rhombohedral TlKCl₂ [R3̄m] by DFT-HSE06 => volume 33.3 Å³/atom
half-Heusler ZrNiGe [F4̄3m] by PET-OMat-S (machine-learned potential) => lowest optical phonon at the zone centre (negative if imaginary) 209.5 cm⁻¹, mean lattice thermal conductivity at 300 K 18.29 W/(m K), mean lattice thermal conductivity at 300 K with a single isotope of each element 21.10 W/(m K)
tetragonal MgAl₂GeN₄ [I4̄2m] by DFT-PBEsol => electron effective mass 0.32 m_e
MgZn3Se3Te [P3m1] by DFT (LDA) (remark: doubtful: it includes the strain energy of another functional's geometry) => formation energy -0.70 eV/atom
Ti2NbSb [P4/mmm] by DFT-PBEsol => lowest optical phonon at the zone centre (negative if imaginary) 141.9 cm⁻¹, resistivity from phonons at 300 K (in the basal plane) 29.04 μΩ cm, resistivity from phonons at 300 K (along c) 20.90 μΩ cm, electron-phonon coupling constant λ 0.333, electrons' mean free path at 300 K 5.291 nm
rhombohedral KAsTe₂ [R3m] by AK13 => mean electronic relative permittivity 12.23, long-wavelength refractive index (mean over directions) 3.498
tetragonal WRu₂In [P4/mmm] by optB86b-vdW => density of states within about 0.2 eV of the Fermi level 0.830 states/eV per atom, mean Fermi velocity 4.537 10⁵ m/s
orthorhombic VWRhPt [Pmmm] by DFT-r2SCAN => density of states within about 0.2 eV of the Fermi level 0.516 states/eV per atom, mean Fermi velocity 6.012 10⁵ m/s
MnNi2Pt9 [P-3m1] by MACE-MPA-0 (machine-learned potential) => transverse speed of sound in a polycrystal 2.091 km/s, elastic Debye temperature 284.9 K
chalcopyrite zinc germanium arsenide, -3% strain along [100], no Poisson relaxation by GW (G0W0@HSE06) => theoretical band gap 1.45 eV [lab value: unstrained ZnGeAs2 (I-42d): band gap = 1.15 eV]
trigonal AlSCl [P3m1], +1.5% strain along [11̄00], no Poisson relaxation by revPBE0 => theoretical smallest direct gap 5.879 eV
Ti3FeRh2 [P4/mmm], on the lattice of Zr3FeRh2 by WC => theoretical band gap 0.00 eV
tetragonal Ga₂Te₅ (digallium pentatelluride) [I4/m] by DFT-HSE06 => theoretical smallest direct gap 1.697 eV [lab value: Ga2Te5 (I4/m): smallest direct gap = 1.36 eV (film, optical absorption corrected for scattering)]
trigonal BaSrCa₂O₂Se₂ [P3m1] by DFT-PBEsol => static dielectric constant 10.2
cubic WFeCoSi [F4̄3m] by PET-OMat-S (machine-learned potential) => volume 12.3 Å³/atom
BaCu2SiS3Se [P1] by DFT-PBEsol => theoretical smallest direct gap 1.466 eV
monoclinic Ba₂SiGeO₆ [P2₁] by rigid-ion Morse (force field) => shear modulus (Hill average) 18.79 GPa, Young's modulus (Hill average) 48.14 GPa, highest zone-centre vibration of the computed cell 954.4 cm⁻¹, energy of mixing from BaSiO3 and BaGeO3 in the P212121 structure 2.662 meV/atom, Poisson's ratio (Hill average) 0.281, longitudinal speed of sound in a polycrystal 3.667 km/s
MgZnGeSiP4 [I-4] by PBEsol+U => volume 20.2 Å³/atom
triclinic ZnCdGe₂P₃As [P1], using the ZnCdSi₂P₃As cell parameters by SG4 => theoretical smallest direct gap 1.003 eV
ZrPt5Sb [P4/mmm] by r2SCAN+SOC => density of states within about 0.2 eV of the Fermi level 0.485 states/eV per atom
InGa3Sb4 [I-42m] by DFT-HSE06 => theoretical band gap 0.53 eV [lab value: Ga0.75In0.25Sb (alloy, F-43m): band gap = 0.5 eV (polycrystal, 300 K, electrical and optical)]
orthorhombic Hf₂TeSe [Imma] by BEEF-vdW => formation energy -0.81 eV/atom
AuIrS2 [R-3m] by MS-B86bl => formation energy -0.19 eV/atom
GaAl2BN4 [I-42m], at 9 GPa by DFT-r2SCAN => volume 9.0 Å³/atom